Simulation summary

1. tetragonal calcium wolframate, shear strain of +0.75% between the [001] and [110] directions: SOGGA strain energy Es 0.065 meV/atom, shear stress component 0.209 GPa
2. CdB2PbO6 in R-3: DFT-HSE06 effective mass of electrons 0.52 m0
3. NiAs-type BaO in P63/mmc, -2% biaxial strain in the (10-10) plane: rigid-ion Morse (force field) minimum optical phonon frequency ω_min at the Γ point (imaginary modes negative) 88.35 1/cm
4. CaYSeS in R3m: DFT-r2SCAN a 4.012 Å, lattice constant c 20.02 Å, crystallographic density Dx 4.282 g/cc, average nearest-neighbor distance 2.823 Å
5. TaNi2Al in P4/mmm: DFT-HSE06 E_f -0.42 eV per atom
6. V3ZrS5Te3 in P3m1: r²SCAN+D3(BJ) density of states N(E) averaged over approximately EF ± 0.4 eV 0.603 states/eV per atom, spin polarization P close to the Fermi level 69.75 %, maximum local spin moment 1.385 μB
7. LaBrI2 in Cmcm, +3% biaxial strain in the (010) plane, other dimensions held: HSE06+D3 average nearest-neighbor distance 3.151 Å, shortest I nearest-neighbour distance 3.335 Å, distance from iodine to the furthest atom in its first coordination sphere 3.517 Å
8. ScLa in P-6m2: DFT-r2SCAN crystallographic density Dx 4.970 g/cc, average nearest-neighbor distance 3.480 Å, a 3.552 Å, lattice constant c 5.623 Å, ⟨dNN⟩ (Sc site, 12-fold coordination) 3.516 Å
9. L21 NbCo2Al, +1.6% equibiaxial strain in (001): r²SCAN+SOC density of states N(E) averaged over approximately EF ± 0.2 eV 0.214 states/eV per atom, maximum local spin moment 1.196 μB, largest magnitude of the atomic orbital moment μL 0.033 μB [lab value: unstrained NbCo2Al (Fm-3m): ordered moment 0.67 μB (for Co)]
10. CaAuAlSi2 in I-4m2: HSE12s volume per atom 18.7 Å^3/atom
11. AuVO3 in R-3: BLYP effective mass of electrons 1.86 m0
12. Nb3Rh in Pm-3n, +2% equibiaxial strain in (111): MACE-MPA-0 (machine-learned potential) volume per atom 17.6 Å^3/atom [lab value: unstrained Nb3Rh (Pm-3n): volume 16.73 Å³/atom (diffraction)]